Calculated properties

compound & space group & case & experimental value & theory & K0 [GPa] \\
\hline
K3NaBr4 & Pm-3m, #221 & - & - & PBEsol & 17 \\
SrGaSnH & P3m1, #156 & +1.5% uniaxial strain along [0001] & - & PBEsol & 43 \\
tetragonal GeO2 & - & +1.5% biaxial strain in the (001) plane & unstrained GeO2 (rutile structure, P42/mnm): bulk modulus = 257.6 GPa (298 K, adiabatic) & PBEsol & 199 \\
TiTaRuAl & P4mm, #99 & - & - & r2SCAN & 159 \\
Heusler TiCu2Al & - & - & - & PBEsol & 148 \\
Al2PAs & P-4m2, #115 & - & - & PET-OMAD-S (machine-learned potential) & 75 \\
GaAlP2 & P-4m2, #115 & +3.6% biaxial strain in the (110) plane & - & PBEsol & 74 \\
ScGaAl2N4 & P4mm, #99 & -1% uniaxial strain along [001] & - & PBEsol & 235 \\
defect chalcopyrite ZnGa2Te4 & I-4, #82 & - & ZnGa2Te4 (alloy, I-42m): bulk modulus = 39.8 GPa (295 K, diamond-anvil X-ray diffraction to 12.1 GPa) & PBEsol & 35 \\
SrCa & P4/mmm, #123 & - & - & PBEsol & 15 \\
InBP2 & R3m & - & - & PBEsol & 86 \\
RuTi & Pm-3m, #221 & on the lattice of RuAl & - & PBEsol & 311 \\
TaIr2Al & P4/mmm & - & - & MACE-MPA-0 (machine-learned potential) & 272 \\
ZrWN & P3m1, #156 & - & - & PET-OMat-S (machine-learned potential) & 223 \\
Ti4C3N & Pm-3m, #221 & - & - & LDA & 294 \\
TiSiC2 & R3m, #160 & - & - & PET-OMat-S (machine-learned potential) & 172 \\